Simulation summary

(0 1 0) GeSiC surface (Cm), t_film = 8.3 Å | r2SCAN (remark: doubtful: the cell may not be fully relaxed) | mean NN distance: 1.783 Å | extent of the slab's atomic coordinates along the surface normal: 6.898 Å | minimum distance between any two atoms: 1.391 Å
Sr2CaWO6 (P21/c), S substituting for O (site 1 of 3), 1 in 24 | r2SCAN+D3(BJ)-ATM | substitutional energy: 3.61 eV
Ge2BiInTe5 (P3m1), substitutional Sn on the In site (Sn_{In}), sublattice concentration 1/4 | r2SCAN+rVV10 | a-axis length: 4.228 Å | cell length c: 17.62 Å | average distance from the impurity site to the 6 nearest atoms: 3.058 Å | lattice volume change on a per-atom basis: 0.334 %
Sb4SeTe5 (Imm2), neutral antisite Te on the Sb sublattice (Te_{Sb}) (site 4 of 4), 30 atoms/cell | PBEsol | N(E) within ~0.4 eV of EF: 0.546 states/eV per atom
AgCo4Nb (F-43m), neutral Ag vacancy defect (Vac_{Ag}), 24 atoms/cell | r2SCAN | N(E) within ~0.4 eV of EF: 0.988 states/eV per atom | spin polarisation in the vicinity of the Fermi level: -49.18 % | net spin magnetization integrated over the cell: 22.74 Bohr magnetons | largest local magnetic moment (spin contribution): 1.793 Bohr magnetons
Ir3CuZn4 (I4/mmm), (100) surface, 6.3 Å film | PBEsol | computed bandgap: 0.00 eV
Pd2Au4In5Sn3 (P1) | MS0 | computed bandgap: 0.00 eV
In4WMoNa2F12 (I4/mmm) | r2SCAN (remark: doubtful: two programs disagree under PBEsol) | N(E) within ~0.4 eV of EF: 0.086 states/eV per atom | spin polarisation in the vicinity of the Fermi level: 81.27 % | largest local magnetic moment (spin contribution): 2.525 Bohr magnetons
(1 1 0) M-type TaGdO4 surface (C2/c), t_film = 4.8 Å | HSEsol | largest local magnetic moment (spin contribution): 6.888 Bohr magnetons
BiPd2La2 (P4/mbm), neutral Bi vacancy defect (Vac_{Bi}), 30 atoms/cell | r2SCAN (remark: doubtful: the result may have an error that comes from the set-up or the analysis) | average displacement of first-nearest-neighbor atoms away from the defect site: 0.007 Å
(0001) Al4Ir2Mn surface (R-3m), t_film = 13.4 Å | optB88-vdW | total magnetic moment per atom: 0.45 μB per atom
tetragonal MoGe2, substitutional Sr on the Mo site (Sr_{Mo}), sublattice concentration 1/9 | r2SCAN | N(E) within ~0.4 eV of EF: 0.268 states/eV per atom
(0 1 0) Bi3Sn2Au4 surface (C2/m), t_film = 6.3 Å | r2SCAN | N(E) within ~0.2 eV of EF: 0.378 states/eV per atom
(1 0 0) RhLaPF surface (P4/nmm), t_film = 7.8 Å | rMS-RPBEl | electron work function: 3.33 eV
ZrSr2O4 (Pbam), substitutional As on the O site (As_{O}) (5-fold site), sublattice concentration 1/16 | HSE06 | computed maximum gap around the Fermi energy: 1.417 eV | computed gap between the highest occupied and lowest unoccupied levels: 1.417 eV | net spin magnetization integrated over the cell: 1 Bohr magnetons | largest local magnetic moment (spin contribution): 0.520 Bohr magnetons
Co3Mo4 (Cmmm) | HSE06 | N(E) within ~0.4 eV of EF: 0.660 states/eV per atom
Ca3Mg4 (I4/mmm), (001) surface, 14.7 Å film | MEAM (force field) | surface energy: 0.45 J m⁻²
Zn2Hg2S3Se (Pm), neutral Zn vacancy defect (Vac_{Zn}) (next to 3 S and 1 Se), 32 atoms/cell | WC (remark: doubtful) | net spin magnetization integrated over the cell: 0.125 Bohr magnetons | largest local magnetic moment (spin contribution): 0.026 Bohr magnetons
YMg2Si2 (P2/m), substitutional Sb on the Si site (Sb_{Si}), sublattice concentration 1/12 | HSE06 | N(E) within ~0.4 eV of EF: 0.270 states/eV per atom
rock salt SrO (Fm-3m), substitutional Lu on the Sr site (Lu_{Sr}), sublattice concentration 1/16 | WC (remark: doubtful: it includes the strain energy of another functional's geometry) | substitutional energy: 0.23 eV
In2AuLa3Mg3 (P31m), neutral La vacancy defect (Vac_{La}), 27 atoms/cell | r2SCAN | N(E) within ~0.4 eV of EF: 0.830 states/eV per atom
BiZr2Sc2As (I4mm), substitutional Sn on the Bi site (Sn_{Bi}), sublattice concentration 1/5 | r2SCAN | N(E) within ~0.4 eV of EF: 0.845 states/eV per atom
kesterite-type ZnCu2GeS4, substitutional Ga on the Ge site (Ga_{Ge}), sublattice concentration 1/4 | optB88-vdW (remark: doubtful: it includes the strain energy of another functional's geometry) | substitutional energy: -0.81 eV
PdTe (R3m), (11-20) surface, 11.0 Å film | HSE06 | computed bandgap: 0.00 eV [measured: bulk PdTe (P63/mmc): band gap 0 eV (a metal, no gap)]
Mo2NbTaC4 (Cm) | r2SCAN+SOC | N(E) within ~0.4 eV of EF: 0.512 states/eV per atom
Ga3ZnLa (P-1), neutral Ga vacancy defect (Vac_{Ga}) (5-fold site), 30 atoms/cell | AM05 | N(E) within ~0.4 eV of EF: 0.364 states/eV per atom
Al3Ni2Ce2Si5 (Cm) | r2SCAN | mass per unit volume: 5.227 g/cm^3 | mean NN distance: 2.493 Å | a-axis length: 15.88 Å | lattice constant b: 3.900 Å | cell length c: 6.349 Å | conventional unit-cell parameter β: 90.58 °
SnZn4Au3Ca2 (C222), substitutional Ni on the Au site (Ni_{Au}) (8-fold site), sublattice concentration 1/9 | GAM (remark: doubtful: it includes the strain energy of another functional's geometry) | substitutional energy: 0.36 eV
SrY3Co (R-3m), Zn substituting for Co, 1 in 7 | r2SCAN | a-axis length: 7.696 Å | cell length c: 9.422 Å | average distance from the impurity site to the 6 nearest atoms: 2.885 Å | lattice volume change on a per-atom basis: 2.052 %
Zn4KP3 (R-3m), substitutional Ga on the Zn site (Ga_{Zn}) (4-fold site), sublattice concentration 1/16 | HSE06 (remark: doubtful: it includes the strain energy of another functional's geometry) | substitutional energy: 0.74 eV
Nb2WSe2Te4 (P3m1), neutral W-on-Te antisite (site 3 of 4), 36-atom cell | r2SCAN+rVV10 | average displacement of first-nearest-neighbor atoms away from the defect site: -0.194 Å | largest displacement of a host atom: 0.203 Å
(1 0 1) YGeS surface (P4/nmm), t_film = 6.9 Å | HSE06 | computed bandgap: 1.33 eV